Rh4Ga13 in C2/m by revTPSS -> calculated band gap 0.00 eV
ordered Zr0.25Ti0.75O2 in Cmmm by r2SCAN+U -> calculated band gap 2.48 eV
Ag2GaBS4 in I-4 by G0W0 with spin-orbit coupling -> calculated band gap 2.87 eV
B2O6RbTa in Pmn21 by DFT-HSE06 -> calculated band gap 5.16 eV
ordered Sc0.5In0.5N in Pmma by DFT-r2SCAN -> calculated band gap 1.34 eV
Al2GeS in I-42d by DD-RSH-CAM with spin-orbit coupling -> calculated band gap 1.82 eV
Ba5As2O2 in Ima2 by DFT-HSE06 -> calculated band gap 1.73 eV
LiTaSiO5 in C2/c by DFT-r2SCAN -> calculated band gap 4.34 eV
Ag3CuCl4 in Pmn21 by DFT-HSE06 -> calculated band gap 2.04 eV
hafnium triselenide (HfSe3) in P21/m by DFT-HSE06 -> calculated band gap 0.94 eV [expt.: band gap = 1.02 eV]
C2F4S2 in Pbca by HSE06+D3 -> calculated band gap 4.65 eV
Pd16CdSi15 in Cm by DFT-r2SCAN -> calculated band gap 0.00 eV